Computed values

According to PBEsol, Sn3Si2 [Cm] (-2% biaxial strain in the (001) plane) has a computed energy band gap of 0.00 eV.

According to r2SCAN, NaScF4 [P-6] (-1% biaxial strain in the (11-20) plane) (remark: doubtful) has a m$_{h}$* (harmonic average over directions) of 5.638 m0.

According to SCAN, Co$_{5}$Pd [No. 155] (-3% [1$\bar{1}$00] uniaxial strain) has a magnetic moment of 1.56 μB per atom.

At the rev-vdW-DF2 level, PbNiCl4 [C2/m] (-4.5% biaxial strain in the (100) plane) shows a unit cell dimension a of 11.84 Å, a b lattice parameter of 3.568 Å, a unit-cell parameter c of 6.723 Å, a density ρ of 4.889 g/cc, an average nearest-neighbor distance of 2.484 Å and a shortest center-to-vertex distance in the Ni coordination polyhedron of 2.414 Å.

According to PBEsol+U, HfZr$_{3}$O$_{8}$ [No. 65] has a computed energy band gap of 3.64 eV.

At the PBEsol+D3(BJ) level, C15 CaAl2 [Fd-3m] shows an electronic density of states near the Fermi level (within about 0.2 eV) of 0.458 states/eV per atom, a Hill-averaged shear modulus G$_{H}$ of 50.37 GPa, a modulus of elasticity (Hill average) of 120.1 GPa, a c$_{11}$ of 130.8 GPa, a c$_{12}$ of 32.01 GPa and a c$_{44}$ of 51.04 GPa. Measurements on CaAl2 (Fd-3m) find a Young's modulus of 85.5 GPa (nanoindentation) and a C11 of 97 GPa.

According to PBE, Cu [I4/mmm] has an electronic density of states near the Fermi level (within about 0.2 eV) of 0.311 states/eV per atom and a mean magnitude of the group velocity on the Fermi surface of 10.64 10⁵ m/s.

According to r2SCAN, Ta$_{2}$Mo$_{2}$GeSi$_{7}$ [No. 99] has a ΔE$_{f}$ of -0.36 eV per atom.

At the PBE level, Hf$_{3}$NbC$_{4}$ [No. 221] (at 4 GPa) shows a volume of 12.0 Å³ per atom.

At the PBEsol level, SrPbZr$_{2}$O$_{6}$ [No. 121] (remark: doubtful) shows a conduction-band effective mass of 0.50 m0.

According to LAK, SnPb [No. 225] has a B$_{0}$ of 32 GPa.

At the optB86b-vdW level, Mo$_{2}$Co$_{3}$Ni$_{3}$ [No. 47] (using the Fe$_{2}$Co$_{3}$Ni$_{3}$ cell parameters) shows a D(E$_{F}$) of 1.167 states/eV per atom.

According to PBE, SnO$_{2}$ [No. 82] has a volume of 24.3 Å³ per atom. In experiments on SnO2 (P42/mnm), the volume is 11.97 Å³/atom (diffraction).

At the r2SCAN level, Ga6AsSb5 [Cm] (+0.5% biaxial strain in the (001) plane) (remark: doubtful: the gap is so narrow that the bands may be crossed or inverted) shows a computed energy band gap of 0.09 eV.

According to PW91, famatinite-type Cu$_{3}$AsSe$_{4}$ (+3% [100] uniaxial strain) has an electronic density of states near the Fermi level (within about 0.2 eV) of 0.349 states/eV per atom.

According to PBE, SrSnN2 [P4/nmm] (on the lattice of SrTiN2) has a c$_{11}$ of 143.3 GPa, a c$_{12}$ of 262.4 GPa, a c$_{13}$ of 105.9 GPa, a c$_{33}$ of 292.3 GPa and a c$_{44}$ of 54.96 GPa.